Q: What does HSEsol give for Co₄Ir₃ (space group R3m) (under uniaxial strain of -2% in the [11̄00] direction)?
A: The D(E) averaged from about 0.2 eV below to about 0.2 eV above EF is 0.391 states/eV per atom, the near-EF spin polarization is -3.65 % and the largest on-site spin moment is 2.201 Bohr magnetons.

Q: What does r²SCAN+rVV10 give for Au₄W (space group I4/m) (remark: doubtful: the average over energy may be far from the value at the Fermi level itself, and can even change the other way)?
A: The D(E) averaged from about 0.2 eV below to about 0.2 eV above EF is 0.884 states/eV per atom.

Q: What does SevenNet-0 (machine-learned potential) give for InCu₄Co (space group F4̄3m) (under biaxial strain of -0.8% in the (001) plane)?
A: The average volume per atom is 13.4 A^3/atom.

Task: estimate the PBEsol result for Cd₈Mg₂S₆TeSe₃ (space group Pm) (under an applied pressure of 2 GPa).
Answer: hole eff. mass (directional harmonic avg.) 0.434 m_0

Q: What does LDA give for Bi₂Cd₃S₂Cl₈ (space group C2/m)?
A: The theoretical minimum direct band gap is 2.672 eV.

Q: What does PET-OMat-S (machine-learned potential) give for Sn₃Ca₈GeP₈ (space group P1)?
A: The Hill shear modulus is 20.86 GPa, the Hill Young's modulus EH is 53.19 GPa, the ν_VRH is 0.275, the polycrystalline longitudinal elastic wave velocity vl is 4.593 km/s, the polycrystalline transverse sound velocity is 2.559 km/s and the θD^el is 286.4 K.

Q: What does PBEsol give for Ni₄AuSr (space group P6̄m2)?
A: The total magnetic moment per atom is 0.27 Bohr magnetons per atom.

Task: estimate the r2SCAN result for In₂Pb₃O₅Se (space group P4/mmm).
Answer: effective mass of electrons 0.20 m_0

Task: estimate the MACE-MPA-0 (machine-learned potential) result for Cu5Cd2Al (space group I4/mmm).
Answer: B0 106 GPa

Q: What does PET-OMat-S (machine-learned potential) give for V₃Hf₃GeSi₂ (space group P6̄2m)?
A: The c44 is 109.8 GPa, the ν_VRH is 0.292, the polycrystalline longitudinal elastic wave velocity vl is 5.370 km/s, the polycrystalline transverse sound velocity is 2.911 km/s and the θD^el is 381.2 K.

Task: estimate the r²SCAN+rVV10 result for SnSe (space group P63mc).
Answer: B0 29 GPa
Measurements on SnSe (alpha-SnSe, GeS type, orthorhombic Pnma) find a bulk modulus of 31.1 GPa (synchrotron powder XRD in DAC).

Q: What does MACE-MPA-0 (machine-learned potential) give for CaSbAsO₆ (space group P3̄1m)?
A: The average volume per atom is 13.0 A^3/atom.

Task: estimate the r2SCAN result for VNiF₆ (space group R3̄) (remark: not the ground state).
Answer: D_calc 3.948 g/cc, nearest-neighbor distance averaged over all atoms 1.870 angstrom, a-axis length 4.937 angstrom, cell length c 13.37 angstrom and average distance from the Ni site to its 6 nearest neighbors 1.977 angstrom

Task: estimate the WC result for CuFe₂Ba₃O₈ (space group Pmmm).
Answer: total magnetic moment per atom 0.55 Bohr magnetons per atom

Q: What does r²SCAN+D3(BJ) give for xenon difluoride (XeF₂) (space group I4/mmm) (under uniaxial strain of +0.75% in the [001] direction)?
A: The average volume per atom is 21.0 A^3/atom.

Task: estimate the PBEsol+U result for NiBaO₂ (space group P3₁21) (uud state).
Answer: total magnetic moment per atom 0.17 Bohr magnetons per atom